DFT results

orthorhombic niobium disilicide [Cmcm] by DFT (r2SCAN) -> volume 15.0 Å³ per atom [measured: NbSi2 (P6222): volume = 14.60 Å³/atom (diffraction)]
trigonal Cu2Co [P-3m1] by HSE12 -> computed band gap 0.00 eV
monoclinic W4S2TeSe5 [Cm] by r2SCAN+rVV10 -> hole mass (harmonic mean over directions) 0.860 m_e, highest zone-centre vibration of the computed cell 414.3 cm⁻¹, energy of mixing from W2STe3 and W2SSe3 in the P3m1 structure 8.024 meV/atom
trigonal TiPtTe4 [P-3m1] by BEEF-vdW -> volume 28.3 Å³ per atom